* Mg3Bi2 [Ia-3]: r²SCAN formation energy from the elements -0.33 eV atom⁻¹ [observed: Mg3Bi2 (P-3m1): formation enthalpy = -126.8 kJ/mol]
* BaHf(BO3)2 [R-3c]: r²SCAN formation energy from the elements -3.21 eV atom⁻¹
* Mg7Sn [P-6m2]: r²SCAN formation energy from the elements -0.04 eV atom⁻¹
* TaNi6Ga [P4/mmm]: PBEsol formation energy from the elements -0.40 eV atom⁻¹
* Pt<sub>2</sub>Ge<sub>3</sub> [Pnma]: r²SCAN formation energy from the elements -0.41 eV atom⁻¹
* MnZr7Mo8O32 [P1]: r2SCAN+U formation energy from the elements -2.76 eV atom⁻¹
* Ba1 Hf1 O9 Si3 [#188]: r2SCAN0 formation energy from the elements -3.39 eV atom⁻¹
* Mo<sub>16</sub>Hf<sub>16</sub>C<sub>33</sub> [R3m], non-spin-polarized: r²SCAN formation energy from the elements -0.44 eV atom⁻¹
* PdNi<sub>7</sub>S<sub>16</sub> [R-3]: r²SCAN formation energy from the elements -0.39 eV atom⁻¹
* A15 Nb<sub>3</sub>Sb: r²SCAN formation energy from the elements -0.36 eV atom⁻¹
* ordered YSe<sub>0.75</sub>S<sub>0.25</sub> [Cmmm]: r²SCAN formation energy from the elements -2.08 eV atom⁻¹
* AlCuCa<sub>2</sub> [Fm-3m]: r2SCAN+rVV10 formation energy from the elements -0.04 eV atom⁻¹
* Co2MnGa [P4/mmm]: r²SCAN formation energy from the elements -0.18 eV atom⁻¹ [observed: Co2MnGa (Fm-3m): formation enthalpy = -120 kJ/mol (powder, 298 K, high-temperature direct synthesis calorimetry)]
* chalcopyrite silver aluminum ditelluride: HSEsol formation energy from the elements -0.47 eV atom⁻¹
* Ti<sub>7</sub>ThPb<sub>8</sub>O<sub>32</sub> [Fmm2]: HSE06 formation energy from the elements -1.92 eV atom⁻¹
* ordered Hf<sub>2.5</sub>Zr<sub>2.5</sub>Ga<sub>3</sub> [Amm2]: r²SCAN formation energy from the elements -0.56 eV atom⁻¹
* CdAg<sub>16</sub>B<sub>15</sub>Se<sub>32</sub> [I-4]: r2SCANh formation energy from the elements -0.16 eV atom⁻¹
* SrMg4Ga2 [Cmmm]: revTPSS formation energy from the elements -0.24 eV atom⁻¹
* Ga<sub>4</sub>GeSi<sub>3</sub>O<sub>14</sub> [P1], non-spin-polarized: r²SCAN formation energy from the elements -2.37 eV atom⁻¹
* rock-salt mercury oxide: r²SCAN formation energy from the elements -0.24 eV atom⁻¹ [observed: HgO (red, Pnma): formation enthalpy = -21.6 kcal/mol, or -0.468 eV/atom (298 K)]
* 2H-WSe2 [P63/mmc]: vdW-DF-cx formation energy from the elements -0.56 eV atom⁻¹ [observed: formation enthalpy = -185.3 kJ/mol (298 K)]
* NbSeF9 [R3]: r2SCAN+rVV10 formation energy from the elements -2.68 eV atom⁻¹
* Bi<sub>7</sub>Ca<sub>12</sub>TlGe<sub>12</sub>O<sub>48</sub> [R-3]: r2SCANh formation energy from the elements -2.18 eV atom⁻¹
* A15 trimolybdenum silicide [Pm-3n]: r²SCAN formation energy from the elements -0.33 eV atom⁻¹ [observed: formation enthalpy = -125.2 kJ/mol (single crystal, 298 K)]
* Cs<sub>8</sub>PbMg<sub>3</sub>(SeO<sub>4</sub>)<sub>8</sub>·24H<sub>2</sub>O [P-1]: r²SCAN formation energy from the elements -1.25 eV atom⁻¹
* La4Te3S [R-3m]: r²SCAN formation energy from the elements -1.97 eV atom⁻¹
* Ga<sub>3</sub>Zn<sub>9</sub>Mo<sub>2</sub> [P-3m1]: r²SCAN formation energy from the elements -0.12 eV atom⁻¹
* Ca3MgTe4 [Pm-3m]: r2SCAN+rVV10 formation energy from the elements -1.65 eV atom⁻¹
* LaNaTe<sub>2</sub> [R-3m]: r²SCAN formation energy from the elements -1.67 eV atom⁻¹
* Hf<sub>4</sub>GeC<sub>2</sub> [Cmcm]: r2SCAN+rVV10 formation energy from the elements -0.93 eV atom⁻¹
* Sc<sub>3</sub>Se<sub>4</sub> [C2/m]: r2SCAN+rVV10 formation energy from the elements -1.98 eV atom⁻¹
* Ti<sub>3</sub>Si<sub>4</sub> [Cmcm]: r²SCAN formation energy from the elements -0.58 eV atom⁻¹